First-principles data

r²SCAN run on VMo3H4 [P6_3/mmc, No. 194] finished: largest atom-resolved magnetic moment = 0.70 Bohr magnetons, magnetisation μ0M = 0.00 T, absolute value of the spin polarization at EF = 0.0 %, ferromagnetic stabilization energy relative to the lowest competing magnetic order = -2 meV per magnetic atom
r²SCAN run on Pt2MnAl [I4/mmm, No. 139] finished: largest atom-resolved magnetic moment = 3.97 Bohr magnetons, magnetisation μ0M = 0.88 T, absolute value of the spin polarization at EF = 15 %, ferromagnetic stabilization energy relative to the lowest competing magnetic order = 53 meV per magnetic atom
r2SCAN+U run on CoMn2F6 [P-1, No. 2] finished: largest atom-resolved magnetic moment = 4.23 Bohr magnetons, magnetisation μ0M = 0.72 T, ferromagnetic stabilization energy relative to the lowest competing magnetic order = -18 meV per magnetic atom
GGA-PBE run on Nd2Tl [P6_3/mmc, No. 194] (remark: 4f moments left out) finished: largest atom-resolved magnetic moment = 0.28 Bohr magnetons, magnetisation μ0M = 0.10 T, absolute value of the spin polarization at EF = 38 %, ferromagnetic stabilization energy relative to the lowest competing magnetic order = 5 meV per magnetic atom
r²SCAN run on LiVN2 [R3m, No. 160] finished: largest atom-resolved magnetic moment = 0.21 Bohr magnetons, magnetisation μ0M = 0.06 T, absolute value of the spin polarization at EF = 73 %, ferromagnetic stabilization energy relative to the lowest competing magnetic order = 0.0 meV per magnetic atom
r2SCAN+U run on Mg2NiF6 [P-31m, No. 162] finished: largest atom-resolved magnetic moment = 1.78 Bohr magnetons, magnetisation μ0M = 0.00 T, ferromagnetic stabilization energy relative to the lowest competing magnetic order = 0.0 meV per magnetic atom
r2SCAN+U+rVV10 run on KMnO2 [P2_1/m, No. 11] finished: largest atom-resolved magnetic moment = 3.32 Bohr magnetons, magnetisation μ0M = 0.00 T, ferromagnetic stabilization energy relative to the lowest competing magnetic order = -46.6 meV per magnetic atom
r2SCAN+U run on Li3V2O5 [C2/m, No. 12] finished: largest atom-resolved magnetic moment = 1.44 Bohr magnetons, magnetisation μ0M = 0.00 T, ferromagnetic stabilization energy relative to the lowest competing magnetic order = -38 meV per magnetic atom
r²SCAN run on La2EuS2F4 [I4/mmm, No. 139] (remark: the magnetic order is undecided) finished: largest atom-resolved magnetic moment = 6.66 Bohr magnetons, magnetisation μ0M = 0.49 T, absolute value of the spin polarization at EF = 90 %, ferromagnetic stabilization energy relative to the lowest competing magnetic order = 0.0 meV per magnetic atom
r²SCAN run on Y6FeSb2 [P-62m, No. 189] finished: largest atom-resolved magnetic moment = 2.74 Bohr magnetons, absolute value of the spin polarization at EF = 0.0 %
r²SCAN run on Th2Co17 [R-3m, No. 166] finished: largest atom-resolved magnetic moment = 1.91 Bohr magnetons, magnetisation μ0M = 1.27 T, absolute value of the spin polarization at EF = 69 %, ferromagnetic stabilization energy relative to the lowest competing magnetic order = 95 meV per magnetic atom [measured: saturation moment per atom 1.27 μB (Th2Zn17 type, 0 K)]
r²SCAN run on Al2IrO6 [P-31m, No. 162] finished: largest atom-resolved magnetic moment = 0.87 Bohr magnetons, magnetisation μ0M = 0.00 T, absolute value of the spin polarization at EF = 0.0 %
r²SCAN run on β-NiZn [Pm-3m, No. 221] finished: largest atom-resolved magnetic moment = 0.21 Bohr magnetons, magnetisation μ0M = 0.10 T, absolute value of the spin polarization at EF = 11 %, ferromagnetic stabilization energy relative to the lowest competing magnetic order = 6 meV per magnetic atom
r²SCAN run on ordered Fe2Ga0.75Al0.25 [Immm, No. 71] finished: largest atom-resolved magnetic moment = 2.78 Bohr magnetons, magnetisation μ0M = 1.55 T, absolute value of the spin polarization at EF = 43 %, ferromagnetic stabilization energy relative to the lowest competing magnetic order = 45.3 meV per magnetic atom
r²SCAN run on EuAuAs [P6_3/mmc, No. 194] finished: largest atom-resolved magnetic moment = 6.87 Bohr magnetons, magnetisation μ0M = 1.15 T, absolute value of the spin polarization at EF = 84 %, ferromagnetic stabilization energy relative to the lowest competing magnetic order = 12 meV per magnetic atom [measured: saturation moment per atom 2.273 μB (in a saturating field, in the basal plane, 2 K, vibrating sample magnetometry)]
r2SCAN+U run on YCrO4 [I4_1/amd, No. 141] finished: largest atom-resolved magnetic moment = 0.80 Bohr magnetons, magnetisation μ0M = 0.15 T, ferromagnetic stabilization energy relative to the lowest competing magnetic order = 5 meV per magnetic atom
r²SCAN run on RbBaGdH6 [Imm2, No. 44] finished: largest atom-resolved magnetic moment = 6.85 Bohr magnetons, magnetisation μ0M = 0.00 T, ferromagnetic stabilization energy relative to the lowest competing magnetic order = -1 meV per magnetic atom
r2SCAN+rVV10 run on CrNb3S6 [P6_322, No. 182] finished: largest atom-resolved magnetic moment = 2.78 Bohr magnetons, magnetisation μ0M = 0.20 T, absolute value of the spin polarization at EF = 89 %, ferromagnetic stabilization energy relative to the lowest competing magnetic order = 17 meV per magnetic atom [measured: saturation moment per atom 0.27 μB (magnetometry)]
r²SCAN run on HgNi3O6 [C2/m, No. 12] (remark: the magnetic order is undecided) finished: largest atom-resolved magnetic moment = 0.85 Bohr magnetons, magnetisation μ0M = 0.00 T, absolute value of the spin polarization at EF = 100 %, ferromagnetic stabilization energy relative to the lowest competing magnetic order = -3 meV per magnetic atom
r2SCAN+rVV10 run on CaCrCl4 [I4/mcm, No. 140] finished: largest atom-resolved magnetic moment = 3.40 Bohr magnetons, magnetisation μ0M = 0.00 T, ferromagnetic stabilization energy relative to the lowest competing magnetic order = -11 meV per magnetic atom
r2SCAN+rVV10 run on Ba2AgFeS4 [P2_1/m, No. 11] finished: largest atom-resolved magnetic moment = 3.51 Bohr magnetons, magnetisation μ0M = 0.00 T, ferromagnetic stabilization energy relative to the lowest competing magnetic order = -66 meV per magnetic atom
r²SCAN run on Sr2ReTcO6 [I4/m, No. 87] finished: largest atom-resolved magnetic moment = 1.42 Bohr magnetons, magnetisation μ0M = 0.00 T
r2SCAN+rVV10 run on Bi2Mn2Te5 [P-3m1, No. 164] finished: largest atom-resolved magnetic moment = 4.44 Bohr magnetons, magnetisation μ0M = 0.00 T, ferromagnetic stabilization energy relative to the lowest competing magnetic order = -17 meV per magnetic atom
r²SCAN run on MnRuSb [P4/nmm] finished: largest atom-resolved magnetic moment = 4.03 Bohr magnetons, magnetisation μ0M = 0.89 T, absolute value of the spin polarization at EF = 18 %, ferromagnetic stabilization energy relative to the lowest competing magnetic order = 38.8 meV per magnetic atom